Formula; Space group; System; Functional; Remark; Result; expt.
ordered CdPbAs₀.₅PSb₀.₅; C2, #5; -; PET-OMat-S (machine-learned potential); -; "arithmetic mean of the Voigt and Reuss shear moduli 16.49 GPa; isotropic Young's modulus in the Voigt–Reuss–Hill (VRH) scheme 43.63 GPa; ν (Hill average) 0.323; longitudinal sound velocity v_l (polycrystalline) 3.237 km/s; v_t (polycrystal) 1.656 km/s; Debye temperature derived from elastic moduli 175.8 K"; -
GeTiO₃; R3̄, #148; -; DFT (PBEsol); -; "arithmetic mean of the Voigt and Reuss shear moduli 20.92 GPa; isotropic Young's modulus in the Voigt–Reuss–Hill (VRH) scheme 53.15 GPa; C11 195.9 GPa; C12 57.40 GPa; C13 6.16 GPa"; -
ordered HfTiGe₀.₅Si₀.₅; P4mm, #99; -; MACE-MPA-0 (machine-learned potential); -; "arithmetic mean of the Voigt and Reuss shear moduli 72.28 GPa; isotropic Young's modulus in the Voigt–Reuss–Hill (VRH) scheme 186.9 GPa; C11 181.6 GPa; C12 129.1 GPa; C13 112.2 GPa; C33 309.9 GPa"; -
WMoPtNi; Pmmm, #47; -; PET-OMat-S (machine-learned potential); -; "arithmetic mean of the Voigt and Reuss shear moduli 108.8 GPa; isotropic Young's modulus in the Voigt–Reuss–Hill (VRH) scheme 285.4 GPa; ν (Hill average) 0.311; longitudinal sound velocity v_l (polycrystalline) 5.085 km/s; v_t (polycrystal) 2.662 km/s; Debye temperature derived from elastic moduli 364.2 K"; -
Pt₃Au₂; P3̄m1, #164; -; PET-MAD-S 1.6 (machine-learned potential); -; "arithmetic mean of the Voigt and Reuss shear moduli 33.60 GPa; isotropic Young's modulus in the Voigt–Reuss–Hill (VRH) scheme 95.11 GPa; C11 295.4 GPa; C12 165.2 GPa; C13 142.3 GPa; C33 220.6 GPa"; -
BaTiTa₂O₈; C2/m, #12; -; DFT (PBEsol); -; "arithmetic mean of the Voigt and Reuss shear moduli 26.44 GPa; isotropic Young's modulus in the Voigt–Reuss–Hill (VRH) scheme 66.14 GPa; ν (Hill average) 0.251; longitudinal sound velocity v_l (polycrystalline) 3.750 km/s; v_t (polycrystal) 2.164 km/s"; -
PtS₂O₈; C2/m, #12; -; MACE-MPA-0+D3(BJ) (machine-learned potential); -; "arithmetic mean of the Voigt and Reuss shear moduli 11.14 GPa; isotropic Young's modulus in the Voigt–Reuss–Hill (VRH) scheme 28.38 GPa; ν (Hill average) 0.274"; -
V₂Pd; Fmmm, #69; -; PET-MAD-S 1.6 (machine-learned potential); doubtful: it relaxed to a cell whose proportions differ from the given one's by over 8%; "arithmetic mean of the Voigt and Reuss shear moduli 50.56 GPa; isotropic Young's modulus in the Voigt–Reuss–Hill (VRH) scheme 138.4 GPa; ν (Hill average) 0.369; longitudinal sound velocity v_l (polycrystalline) 5.381 km/s; v_t (polycrystal) 2.454 km/s; Debye temperature derived from elastic moduli 343.9 K"; -
Ag₃Al₅; Amm2, #38; -; MACE-MPA-0 (machine-learned potential); -; "arithmetic mean of the Voigt and Reuss shear moduli 21.73 GPa; isotropic Young's modulus in the Voigt–Reuss–Hill (VRH) scheme 59.75 GPa; ν (Hill average) 0.374; longitudinal sound velocity v_l (polycrystalline) 4.363 km/s; v_t (polycrystal) 1.954 km/s; Debye temperature derived from elastic moduli 256.7 K"; -
Ti2TaAl5; Pmm2; -; MACE-MPA-0 (machine-learned potential); -; "arithmetic mean of the Voigt and Reuss shear moduli 74.41 GPa; isotropic Young's modulus in the Voigt–Reuss–Hill (VRH) scheme 189.6 GPa; ν (Hill average) 0.274; longitudinal sound velocity v_l (polycrystalline) 6.695 km/s; v_t (polycrystal) 3.737 km/s; Debye temperature derived from elastic moduli 491.2 K"; -
PtMnSe₄; P2/m, #10; -; rVV10; not the ground state; "arithmetic mean of the Voigt and Reuss shear moduli 23.17 GPa; isotropic Young's modulus in the Voigt–Reuss–Hill (VRH) scheme 59.30 GPa; maximum spin magnetic moment on a single atom 2.965 Bohr magnetons; ν (Hill average) 0.280"; -
PdTeSe₄; P2/m, #10; -; PET-OMAD-S (machine-learned potential); -; "arithmetic mean of the Voigt and Reuss shear moduli 16.61 GPa; isotropic Young's modulus in the Voigt–Reuss–Hill (VRH) scheme 41.75 GPa; maximum phonon frequency at Γ (simulation cell) 206.8 1/cm; ν (Hill average) 0.257; longitudinal sound velocity v_l (polycrystalline) 2.720 km/s; v_t (polycrystal) 1.556 km/s"; -
HgSb2Se2Cl2; C2/m; -; DFT (PBEsol); -; "arithmetic mean of the Voigt and Reuss shear moduli 8.33 GPa; isotropic Young's modulus in the Voigt–Reuss–Hill (VRH) scheme 21.89 GPa; ν (Hill average) 0.314; longitudinal sound velocity v_l (polycrystalline) 2.292 km/s; v_t (polycrystal) 1.194 km/s"; -
zinc-blende beryllium selenide; F4̄3m, #216; -; DFT (PBEsol); -; "arithmetic mean of the Voigt and Reuss shear moduli 53.81 GPa; isotropic Young's modulus in the Voigt–Reuss–Hill (VRH) scheme 131.9 GPa; C11 131.7 GPa; C12 54.27 GPa; C44 67.09 GPa; maximum phonon frequency at Γ (simulation cell) 611.9 1/cm"; -
half-Heusler TiCoAs; -; -; DFT (PBEsol); -; "arithmetic mean of the Voigt and Reuss shear moduli 97.25 GPa; isotropic Young's modulus in the Voigt–Reuss–Hill (VRH) scheme 247.4 GPa; C11 303.7 GPa; C12 119.3 GPa; C44 100.8 GPa"; -
CdHgZn6Se8; P3m1; -; DFT (PBEsol); -; "arithmetic mean of the Voigt and Reuss shear moduli 23.14 GPa; isotropic Young's modulus in the Voigt–Reuss–Hill (VRH) scheme 61.53 GPa; C11 91.01 GPa; C12 45.45 GPa; C13 38.85 GPa"; -
Hg₃Zn₄Se₇; I4̄m2, #119; -; Stillinger-Weber (force field); -; "arithmetic mean of the Voigt and Reuss shear moduli 22.85 GPa; isotropic Young's modulus in the Voigt–Reuss–Hill (VRH) scheme 60.71 GPa; C11 99.67 GPa; C12 36.38 GPa; C13 44.57 GPa; C33 81.02 GPa"; -
Ti₃IrCuIn₃; P6̄, #174; -; PET-MAD-S 1.6 (machine-learned potential); -; "arithmetic mean of the Voigt and Reuss shear moduli 57.09 GPa; isotropic Young's modulus in the Voigt–Reuss–Hill (VRH) scheme 145.6 GPa; C11 183.6 GPa; C12 67.12 GPa; C13 83.04 GPa; C33 141.5 GPa"; -
Ga2Al5P4Sb3; R3m; -; DFT (PBEsol); -; "arithmetic mean of the Voigt and Reuss shear moduli 35.65 GPa; isotropic Young's modulus in the Voigt–Reuss–Hill (VRH) scheme 90.82 GPa; C11 118.2 GPa; C12 43.95 GPa; C13 35.28 GPa; C33 137.1 GPa"; -
BaPt₂P₄; Immm, #71; -; PET-OMat-S (machine-learned potential); -; "arithmetic mean of the Voigt and Reuss shear moduli 42.97 GPa; isotropic Young's modulus in the Voigt–Reuss–Hill (VRH) scheme 112.4 GPa; ν (Hill average) 0.307; longitudinal sound velocity v_l (polycrystalline) 4.505 km/s; v_t (polycrystal) 2.375 km/s; Debye temperature derived from elastic moduli 289.9 K"; -
InB₄N₅; Imm2, #44; -; SevenNet-0 (machine-learned potential); -; "arithmetic mean of the Voigt and Reuss shear moduli 148.3 GPa; isotropic Young's modulus in the Voigt–Reuss–Hill (VRH) scheme 383.3 GPa; ν (Hill average) 0.292; longitudinal sound velocity v_l (polycrystalline) 9.937 km/s; v_t (polycrystal) 5.386 km/s; Debye temperature derived from elastic moduli 917.9 K"; -
MnCo₇; P4/mmm, #123; -; MACE-MPA-0 (machine-learned potential); -; "arithmetic mean of the Voigt and Reuss shear moduli 90.18 GPa; isotropic Young's modulus in the Voigt–Reuss–Hill (VRH) scheme 229.4 GPa; maximum phonon frequency at Γ (simulation cell) 226.6 1/cm; ν (Hill average) 0.272; longitudinal sound velocity v_l (polycrystalline) 5.729 km/s; v_t (polycrystal) 3.206 km/s"; -
Ba4ZnAl; P4/mmm; -; PET-OMat-S (machine-learned potential); -; "arithmetic mean of the Voigt and Reuss shear moduli 9.24 GPa; isotropic Young's modulus in the Voigt–Reuss–Hill (VRH) scheme 22.81 GPa; C11 29.79 GPa; C12 12.82 GPa; C13 7.42 GPa; C33 19.16 GPa"; -
K2AuCl4; P4/mmm; -; DFT (PBEsol); -; "arithmetic mean of the Voigt and Reuss shear moduli 7.64 GPa; isotropic Young's modulus in the Voigt–Reuss–Hill (VRH) scheme 19.33 GPa; C11 27.43 GPa; C12 8.68 GPa; C13 7.10 GPa; C33 23.47 GPa"; -
ordered AlP₀.₅As₀.₂₅Sb₀.₂₅; I4̄, #82; -; PET-OMat-S (machine-learned potential); -; "arithmetic mean of the Voigt and Reuss shear moduli 38.80 GPa; isotropic Young's modulus in the Voigt–Reuss–Hill (VRH) scheme 97.93 GPa; C11 104.2 GPa; C12 50.03 GPa; C13 51.54 GPa; C33 102.4 GPa"; -
GaAl₂P₂Sb; P3m1, #156; -; DFT (PBEsol); -; "arithmetic mean of the Voigt and Reuss shear moduli 39.05 GPa; isotropic Young's modulus in the Voigt–Reuss–Hill (VRH) scheme 99.22 GPa; C11 131.1 GPa; C12 46.12 GPa; C13 37.64 GPa; C33 143.3 GPa"; -
ordered Hg₀.₂₅Zn₀.₇₅Te₀.₂₅S₀.₇₅; Cm, #8; -; PET-OMAD-S (machine-learned potential); -; "arithmetic mean of the Voigt and Reuss shear moduli 24.83 GPa; isotropic Young's modulus in the Voigt–Reuss–Hill (VRH) scheme 65.79 GPa; maximum phonon frequency at Γ (simulation cell) 308.3 1/cm; energy of mixing ΔE_mix (reference states: HgZn₃S₄ and HgZn₃Te₄, both in space group Cm) 29.03 meV atom⁻¹; ν (Hill average) 0.325; longitudinal sound velocity v_l (polycrystalline) 4.108 km/s"; -
MoIn4; Im-3m; -; MACE-MPA-0 (machine-learned potential); -; "arithmetic mean of the Voigt and Reuss shear moduli 39.37 GPa; isotropic Young's modulus in the Voigt–Reuss–Hill (VRH) scheme 100.1 GPa; C11 110.5 GPa; C12 54.16 GPa; C44 49.25 GPa; ν (Hill average) 0.271"; -
Be₆Te₅O; P31m, #157; -; PET-OMAD-S (machine-learned potential); -; "arithmetic mean of the Voigt and Reuss shear moduli 45.50 GPa; isotropic Young's modulus in the Voigt–Reuss–Hill (VRH) scheme 112.0 GPa; maximum phonon frequency at Γ (simulation cell) 615.7 1/cm; energy of mixing ΔE_mix (reference states: BeO and BeTe, both in space group P63mc) 176.8 meV atom⁻¹; ν (Hill average) 0.231; longitudinal sound velocity v_l (polycrystalline) 4.988 km/s"; -
CsCO₃; R3̄c, #167; -; DFT (PBEsol); -; "arithmetic mean of the Voigt and Reuss shear moduli 3.48 GPa; isotropic Young's modulus in the Voigt–Reuss–Hill (VRH) scheme 9.58 GPa; C11 21.49 GPa; C12 10.23 GPa; C13 10.95 GPa; C33 12.84 GPa"; -
AuCuInGaSe₄; I4̄, #82; -; DFT (r2SCAN); -; "arithmetic mean of the Voigt and Reuss shear moduli 15.79 GPa; isotropic Young's modulus in the Voigt–Reuss–Hill (VRH) scheme 43.75 GPa; C11 81.60 GPa; C12 56.71 GPa; C13 54.50 GPa; C33 79.88 GPa"; -
WC-type NbN; P-6m2; at 7.5 GPa; PET-OMAD-S (machine-learned potential); -; "arithmetic mean of the Voigt and Reuss shear moduli 200.3 GPa; isotropic Young's modulus in the Voigt–Reuss–Hill (VRH) scheme 499.8 GPa; C11 560.1 GPa; C12 203.7 GPa; C13 181.3 GPa; C33 732.2 GPa"; "NbN (hexagonal epsilon-NbN, P63/mmc) at ambient pressure: shear modulus 200.5 GPa (ceramic, 300 K, ultrasonic interferometry); NbN (hexagonal) at ambient pressure: Young's modulus 480 GPa"